DFT results

| Formula | Symmetry | Theory | Result | experiment |
|---|---|---|---|---|
| Sb$_{2}$Si$_{3}$O$_{9}$ | P6$_{3}$/m | hybrid DFT (HSE06) | theoretical minimum direct band gap 5.76 eV | - |
| ordered Ga$_{0.5}$Al$_{0.5}$Te | P$\bar{6}$m2 | hybrid DFT (HSE06) | theoretical minimum direct band gap 2.11 eV; theoretical energy gap including spin-orbit interaction 1.60 eV; theoretical density 4.34 g cm⁻³; formation energy with respect to competing phases 15 meV atom⁻¹ | - |
| CsB$_{3}$O$_{5}$ | P2$_{1}$2$_{1}$2$_{1}$ | hybrid DFT (HSE06) | theoretical minimum direct band gap 7.24 eV | optical gap = 7.42 eV (absorption edge) |
| spinel CdIn2O4 | Fd-3m | hybrid DFT (HSE06) | theoretical minimum direct band gap 2.61 eV; theoretical energy gap including spin-orbit interaction 2.53 eV | - |
| Al$_{2}$BaO$_{4}$ | P6$_{3}$22 | hybrid DFT (HSE06) | theoretical minimum direct band gap 5.81 eV | Al2BaO4 (P63): optical gap = 6.5 eV (roughly, at 10 K, by ultraviolet excitation spectroscopy, on a powder) |
| Sr2CoTeO6 | P21/c | hybrid DFT (HSE06) | theoretical minimum direct band gap 3.14 eV | - |
| NaInSe2 | R-3m | hybrid DFT (HSE06) | theoretical minimum direct band gap 2.14 eV; theoretical energy gap including spin-orbit interaction 1.83 eV; theoretical density 5.08 g cm⁻³; formation energy with respect to competing phases 24 meV atom⁻¹ | - |
| V$_{3}$GaO$_{8}$ | Cm | hybrid DFT (HSE06) | theoretical minimum direct band gap 2.24 eV; theoretical density 4.28 g cm⁻³; formation energy with respect to competing phases 30 meV atom⁻¹ | - |